- ordered Rb0.5Na0.5MnO2 in No. 4: r2SCAN+U+rVV10 largest atomic moment 3.29 μB, magnetisation 0.00 T, lead of parallel spins over the best other order -41 meV per magnetic atom
- LaTi2PtAl5 in No. 107: r2SCAN meta-GGA largest atomic moment 0.24 μB, magnetisation 0.03 T, size of the spin polarisation at Fermi level 17 %, lead of parallel spins over the best other order 0.0 meV per magnetic atom
- MnGa4 in No. 229: r2SCAN meta-GGA largest atomic moment 1.90 μB, magnetisation 0.00 T, size of the spin polarisation at Fermi level 0.0 %, lead of parallel spins over the best other order -148 meV per magnetic atom [measured: ordered moment 0.8 μB (for Mn, at 1.5 K, by neutron powder diffraction, on a polycrystal)]
- ThMnCo4 in No. 194: r2SCAN meta-GGA largest atomic moment 3.20 μB, magnetisation 1.19 T, size of the spin polarisation at Fermi level 63 %, lead of parallel spins over the best other order 138 meV per magnetic atom